HSE predicts that a neutral Bi-on-Zn antisite in Ti6ZnBi (Pm-3) (32-atom cell, from the pure elements) (remark: doubtful: it includes the strain energy of another functional's geometry) has an E$_f$ of -0.38 eV.

HSE predicts that a Sb atom occupying a Si lattice site (Sb$_{\mathrm{Si}}$) (site 1 of 2) in AuCaSrSi$_3$ (#69) (1-in-12 replacement) has a substitution energy E$_{sub}$ of 0.40 eV.

Experiment gives SrZrO3 (Pnma) a volume of 13.79 Å³/atom (diffraction). MACE-MPA-0 (machine-learned potential) gives strontium zirconium trioxide (#74) a V/N of 14.4 A^3/atom.

PBE0 predicts that MgSrBaH$_6$ (#156) has a theoretical energy band gap of 4.54 eV.

PET-OMat-S (machine-learned potential) predicts that a Ge atom occupying a Co lattice site (Ge$_{\mathrm{Co}}$) in HfCo$_2$Si$_2$ (#139) (1-in-10 replacement) has a substitution energy E$_{sub}$ of 2.50 eV.

AM05 predicts that RhAgAuZn3 (I4/mmm) has a near-Fermi-level density of states (DOS, window half-width ≈ 0.4 eV) of 0.265 states/eV per atom.

r²SCAN+D3(BJ)-ATM gives neutral interstitial Ti (Ti$_{\mathrm{i}}$) in InVTiC (#186) (pure-element reservoirs, 32-atom supercell) an E$_f$ of 5.63 eV.

r²SCAN+D3(BJ)-ATM predicts that the (110) surface of CdZnS2 (Pmc21) (10.2 Å film) has an electron affinity of 3.92 eV.

DFT-LDA gives a neutral vacancy on the Pu sublattice (V$_{\mathrm{Pu}}$) in Pt$_2$Pu (#227) (24-atom simulation cell) a near-Fermi-level density of states (DOS, window half-width ≈ 0.4 eV) of 2.307 states/eV per atom, a spin polarisation near the Fermi level of 75.99 %, a net spin magnetisation per cell of 35.38 μB and a largest on-site spin moment of 4.881 μB.

DFT-LDA predicts that CuZnPt$_7$ (#149) (remark: doubtful: it includes the strain energy of another functional's geometry) has a ΔE$_{mix}$ vs. P$\bar{3}$1m Pt$_7$Cu$_2$ and P$\bar{3}$1m Pt$_7$Zn$_2$ of -13.65 meV atom⁻¹.

In experiments on undoped SnS2 (2H, P-3m1), the band gap is 2.2 eV (indirect). AM05 predicts that a Na atom occupying a Sn lattice site (Na$_{\mathrm{Sn}}$) in stannic sulfide (#141) (1-in-8 replacement) (remark: doubtful: the k-mesh, or the interpolation on it, may be too coarse) has a theoretical largest energy gap near the Fermi level of 0.625 eV.

DFT-LDA gives CdPb$_3$SeTe$_3$(0 1 0) surface (#8) (8.8 Å thick) an E$_{vac}$ − E$_{VBM}$ of 5.04 eV.